Calculated properties

With r2SCAN+rVV10, we obtain for In6I5Br [C2/m, no. 12] a volume per atom of 38.0 Å3/atom.
Calculations on C19H16N2 [P-1, no. 2] with r2SCAN+rVV10 yield a volume per atom of 9.1 Å3/atom.
Calculations on CaAc4S7 [Cm, no. 8] with r2SCAN+rVV10 yield a volume per atom of 28.4 Å3/atom.
Calculations on titanium(II) telluride [P-6m2, no. 187] with r2SCAN yield a volume per atom of 21.2 Å3/atom. Measurements on TiTe (P63/mmc) find a volume of 20.34 Å³/atom (diffraction).
With r2SCAN, we obtain for Ca4SnSb [P4/mmm, no. 123] a volume per atom of 34.6 Å3/atom.
With r2SCAN, we obtain for BaNi2InSn [P4/nmm, no. 129] a volume per atom of 22.3 Å3/atom.
With r2SCAN, we obtain for Zr6CoBi2 [P-62m, no. 189] a volume per atom of 22.1 Å3/atom.
Calculations on ordered Ba0.25Sr0.75Zn2 [P3m1, no. 156] with r2SCAN yield a volume per atom of 22.9 Å3/atom.